crystal, space group, system, theory, remark, result, measured
Pd₃B, "C2/m, monoclinic", (001) facet, r2SCAN meta-GGA, -, E_surf 1.4 J m-2, -
KSb₂Se₄, "P1̄, triclinic", -, r2SCAN+rVV10, -, E_form -0.6 eV atom⁻¹, -
Fe₂Sr₃O₅, "Immm, orthorhombic", -, r2SCAN+U, without scattering by spins, "r2SCAN+U phonon thermal conductivity in the a direction at 600 K from Boltzmann transport theory 2.26 W/m·K; κ_lat,b (600 K, BTE, r²SCAN+U) 3.52 W/m·K; r²SCAN+U Boltzmann transport lattice thermal conductivity κ_lat along [001] at 600 K 2.88 W/m·K; lattice thermal conductivity along the most conductive direction at 600 K (BTE, r2SCAN+U) 3.52 W/m·K; average lattice thermal conductivity of the isotopically pure crystal at 600 K (BTE, r2SCAN+U) 2.89 W/m·K", -
Cd₃Se₂S, "Cmc2₁, orthorhombic", -, r2SCAN+rVV10, -, crystal density 5.36 g/cm3; decomposition energy ΔE_d (compound minus competing phases) 2 meV atom⁻¹; cohesion energy 2.82 eV atom⁻¹, -
CaCuSi2, P21/m, -, r2SCAN meta-GGA, -, absorption length at 30.4 nm (TDDFT) 25.5 nm; absorption length at 58.4 nm (TDDFT) 36.7 nm; reflectivity at 30.4 nm (TDDFT) 0.91 %; reflectivity at 58.4 nm (TDDFT) 2.1 %; attenuation length at λ = 30.4 nm normalized to its value at λ = 58.4 nm 0.70, -
V₃Pb₂O₉, "Cc, monoclinic", -, derived from displacements and Berry phases for the dielectric response (r2SCAN+U), -, ω_min of the polar optical modes 2 cm^-1, -
Mg3TeO6, R-3, -, G0W0 from r2SCAN, -, offset of the lowest direct bandgap above the fundamental bandgap in one-shot GW before excitonic corrections 0.25 eV, -
Li4Ni3Fe(PO4)4, Pm, start: r²SCAN+U, spin-polarised G0W0 from r2SCAN+U, -, energy of the lowest unoccupied d state above the CBM (G0W0 from r2SCAN+U) 0.00 eV, -
NbNi5Cu2, I4/mmm, -, r2SCAN meta-GGA, -, calculated E_gap 0.0 eV, -
Sr₆YAlB₆O₁₈, "R3̄, rhombohedral", -, r2SCANh, -, magnetic moment 0.0 μ_B/atom, -
IrFe₂, "I4/mmm, tetragonal", -, r2SCAN meta-GGA, -, cell volume per atom 13 Å³ per atom, -
La2ZrO5, Pnma, (210) surface, r2SCAN meta-GGA, -, E_surf 0.8 J m-2, -
Er3InN, Pm-3m, (110) surface, r2SCAN meta-GGA, -, vacuum work function 2.8 eV, -
α-vanadyl sulfate, -, -, r2SCAN+U, -, cell volume per atom 11 Å³ per atom, volume 11.48 Å³/atom (diffraction)
ZnSrSb₂, "Pnma, orthorhombic", -, r2SCAN meta-GGA, -, cell volume per atom 28 Å³ per atom, volume 28.08 Å³/atom (diffraction)
SrP6N12H4, Cmce, -, r2SCAN+rVV10, -, cell volume per atom 11 Å³ per atom, -
Zn5In2S8, I-4m2, -, HSE06 hybrid DFT, -, "300 K lattice thermal conductivity (LTC) along a from the Peierls–Boltzmann equation using HSE06 9.82 W/m·K; b-axis lattice thermal conductivity at 300 K (HSE06, phonon BTE) 9.82 W/m·K; κ_L along c at 300 K (HSE06, phonon BTE) 10.51 W/m·K; Λ at κ_cum/κ_L = 0.5 (HSE06 phonon BTE, 300 K) 165.2 nm; isotopically pure mean κ_L at 300 K (HSE06, BTE) 10.23 W/m·K; relative contribution of four-phonon processes to the scattering of heat-carrying modes at 300 K, from the Boltzmann transport equation with HSE06 9.9 %", -
Nb₃Si₂, "P4/mbm, tetragonal", -, r2SCAN meta-GGA, -, minimum Grüneisen parameter of zone-center modes above 50 cm⁻¹ 1.21; mode Grüneisen parameter of the highest-frequency zone-center phonon 1.60; pressure coefficient of the highest zone-center phonon frequency 3.74 cm⁻¹ per GPa; maximum phonon frequency ω_max at the Gamma point (no NAC) 471 cm^-1; pressure derivative of the highest Raman-active phonon frequency 3.74 cm⁻¹ per GPa; bulk modulus under hydrostatic pressure 202 GPa, -
MgAg₂SiSe₄, "Pc, monoclinic", "temperature: 600, bands: hse06, carriers: electrons, doping: 19", r2SCAN's bands fitted to HSE06's (with spin-orbit coupling), -, band gap used in the calculation (HSE06 with spin-orbit coupling) 2.30 eV, -
AlFe₄Zr, "F4̄3m, cubic", (331) facet, r2SCAN meta-GGA, -, E_surf 2.3 J m-2, -
Ta₂Te₃, "C2/m, monoclinic", -, r2SCAN+rVV10, -, cell volume per atom 26 Å³ per atom, volume 25.83 Å³/atom (diffraction)
4H-barium manganite, -, -, Boltzmann equation in r2SCAN+U, without scattering by spins, "r2SCAN+U Boltzmann-transport phonon thermal conductivity anisotropy factor (highest/lowest direction) at T = 300 K 1.10; κ_lat along the lowest-conductivity axis (T = 300 K, BTE, r²SCAN+U) 6.38 W/m·K; r2SCAN+U BTE lattice thermal conductivity κ_lat at 300 K, averaged over x, y and z 6.59 W/m·K", -
NbTmSr₂O₆, "Imm2, orthorhombic", -, HSE06 hybrid DFT, -, optical birefringence at a wavelength of 193 nm based on the HSE06 electronic structure 0.028; HSE06 refractive index at 193 nm 2.51, -
ScCu₂YTe₄, "P2/m, monoclinic", -, HSE06 hybrid DFT, -, calculated E_gap 0.9 eV, -
ErSiO, R-3m, -, "r2SCAN, at 300 K with vibrations", -, r2SCAN volume at 300 K including vibrational effects 16.81 Å³ per atom, -
trivanadium heptoxide, "I4/mmm, tetragonal", -, r2SCAN meta-GGA, the magnetic order is undecided, highest magnetic moment on any atom 0.82 Bohr magnetons; saturation magnetization 0.10 T; absolute DOS spin polarization at E_F 89 %; E(lowest non-FM order) − E(FM) 1 meV per magnetic atom, -
NdNaBr₄, "P2/c, monoclinic", -, HSE06 hybrid DFT, 4f levels left out, "calculated smallest direct band-gap energy E_g,dir 4.92 eV", -
Ni2Mn3O8, C2/m, -, r2SCAN+U, without scattering by spins, "r2SCAN+U phonon thermal conductivity in the a direction at 300 K from Boltzmann transport theory 17.43 W/m·K; κ_lat,b (300 K, BTE, r²SCAN+U) 32.39 W/m·K; r²SCAN+U Boltzmann transport lattice thermal conductivity κ_lat along [001] at 300 K 32.86 W/m·K; lattice thermal conductivity along the most conductive direction at 300 K (BTE, r2SCAN+U) 33.86 W/m·K; average lattice thermal conductivity of the isotopically pure crystal at 300 K (BTE, r2SCAN+U) 28.21 W/m·K", -
Ba2PbO3, P-1, -, HSE06 hybrid DFT, -, calculated E_gap 3.6 eV, -
Sc₂SiTe, "I4₁/amd, tetragonal", (101) facet, r2SCAN meta-GGA, -, vacuum work function 4.1 eV, -
InRuSc₂, "Fm3̄m, cubic", (110) facet, r2SCAN meta-GGA, -, vacuum work function 3.9 eV, -
InVNbC, "P6₃mc, hexagonal", -, r2SCAN meta-GGA, -, bulk modulus 161 GPa, -